Simulation summary

Li3WO4(OH) [No. 2], compare: mixture by DFT (PBEsol) => volume V from the PBE functional revised for solids (PBEsol) 9.07 Å3/atom, PBEsol formation energy -2.079 eV/atom
NbCoB [No. 189], compare: mixture by DFT (PBEsol) => volume V from the PBE functional revised for solids (PBEsol) 10.72 Å3/atom, PBEsol formation energy -0.609 eV/atom, largest magnetic moment on any atom in GGA-PBEsol 0.52 μB
iron(II) thiocyanate (Fe(SCN)2) [No. 12], compare: mixture by DFT (PBEsol) => volume V from the PBE functional revised for solids (PBEsol) 14.54 Å3/atom, PBEsol formation energy 0.133 eV/atom
BeCrO3 [No. 31], compare: mixture by DFT (PBEsol) => volume V from the PBE functional revised for solids (PBEsol) 8.36 Å3/atom, PBEsol formation energy -2.276 eV/atom, largest magnetic moment on any atom in GGA-PBEsol 1.70 μB
HfMnB4 [No. 55], compare: mixture by DFT (PBEsol) => volume V from the PBE functional revised for solids (PBEsol) 8.53 Å3/atom, PBEsol formation energy -0.733 eV/atom, largest magnetic moment on any atom in GGA-PBEsol 0.00 μB
YNbCo [No. 129], compare: mixture by DFT (PBEsol) => volume V from the PBE functional revised for solids (PBEsol) 19.37 Å3/atom, PBEsol formation energy -0.152 eV/atom
B5C2N5 [No. 156], compare: mixture by DFT (PBEsol) => volume V from the PBE functional revised for solids (PBEsol) 5.84 Å3/atom, PBEsol formation energy -1.050 eV/atom
Ra2BaWO6 [No. 225], compare: elements by DFT (PBEsol) => volume V from the PBE functional revised for solids (PBEsol) 17.35 Å3/atom, PBEsol formation energy -2.647 eV/atom
YFe10Ge2 [No. 71], compare: mixture by DFT (PBEsol) => volume V from the PBE functional revised for solids (PBEsol) 12.47 Å3/atom, PBEsol formation energy -0.148 eV/atom, largest magnetic moment on any atom in GGA-PBEsol 2.31 μB
Cu3CdAs4 [No. 121], compare: mixture by DFT (PBEsol) => volume V from the PBE functional revised for solids (PBEsol) 20.76 Å3/atom, PBEsol formation energy 0.273 eV/atom
Ba3FeTiN4 [No. 15], compare: mixture by DFT (PBEsol) => volume V from the PBE functional revised for solids (PBEsol) 18.88 Å3/atom, PBEsol formation energy -0.986 eV/atom, largest magnetic moment on any atom in GGA-PBEsol 1.65 μB
barium sulfate (BaSO4) [No. 180], compare: structure by DFT (PBEsol) => volume V from the PBE functional revised for solids (PBEsol) 19.11 Å3/atom, PBEsol formation energy -2.316 eV/atom; vs observed: BaSO4 (Pnma): volume = 14.45 Å³/atom (diffraction); BaSO4 (barite, Pnma): formation enthalpy = -1465 kJ/mol (298 K)
ThCu5Sb3 [No. 63], compare: mixture by DFT (PBEsol) => volume V from the PBE functional revised for solids (PBEsol) 18.45 Å3/atom, PBEsol formation energy -0.147 eV/atom
Nb2MoSi2 [No. 127], compare: mixture by DFT (PBEsol) => volume V from the PBE functional revised for solids (PBEsol) 15.09 Å3/atom, PBEsol formation energy -0.612 eV/atom
CeIr2 [Fd-3m], compare: elements by DFT (PBEsol) => volume V from the PBE functional revised for solids (PBEsol) 17.77 Å3/atom, PBEsol formation energy -0.723 eV/atom, largest magnetic moment on any atom in GGA-PBEsol 0.00 μB
NbMo2N3 [No. 31], compare: mixture by DFT (PBEsol) => volume V from the PBE functional revised for solids (PBEsol) 10.12 Å3/atom, PBEsol formation energy -0.825 eV/atom
TaOs2 [No. 141], compare: mixture by DFT (PBEsol) => volume V from the PBE functional revised for solids (PBEsol) 15.11 Å3/atom, PBEsol formation energy -0.181 eV/atom
MgTe [Pm-3n], compare: structure by DFT (PBEsol) => volume V from the PBE functional revised for solids (PBEsol) 41.48 Å3/atom, PBEsol formation energy -0.726 eV/atom; vs observed: MgTe (P63mc): volume = 32.42 Å³/atom (diffraction); MgTe (phase not stated): formation enthalpy = -50 kcal/mol, or -1.08 eV/atom (298 K)
ThNi2 [No. 191], compare: structure by DFT (PBEsol) => volume V from the PBE functional revised for solids (PBEsol) 17.61 Å3/atom, PBEsol formation energy -0.395 eV/atom; vs observed: volume = 17.50 Å³/atom (diffraction)
D03 Fe3Ga, compare: structure by DFT (PBEsol) => volume V from the PBE functional revised for solids (PBEsol) 11.37 Å3/atom, PBEsol formation energy -0.091 eV/atom, largest magnetic moment on any atom in GGA-PBEsol 2.39 μB; vs observed: Fe3Ga (Pm-3m): volume = 12.67 Å³/atom (diffraction)
CoPd3Ge2 [No. 189], compare: mixture by DFT (PBEsol) => volume V from the PBE functional revised for solids (PBEsol) 13.95 Å3/atom, PBEsol formation energy -0.426 eV/atom, largest magnetic moment on any atom in GGA-PBEsol 0.38 μB
Fe2TaSi [Fm-3m], compare: mixture by DFT (PBEsol) => volume V from the PBE functional revised for solids (PBEsol) 12.10 Å3/atom, PBEsol formation energy -0.486 eV/atom, largest magnetic moment on any atom in GGA-PBEsol 0.81 μB
Ti2NiB3 [Cmcm], compare: mixture by DFT (PBEsol) => volume V from the PBE functional revised for solids (PBEsol) 9.30 Å3/atom, PBEsol formation energy -0.938 eV/atom
NiZn3 [Pm-3m], compare: mixture by DFT (PBEsol) => volume V from the PBE functional revised for solids (PBEsol) 12.42 Å3/atom, PBEsol formation energy -0.173 eV/atom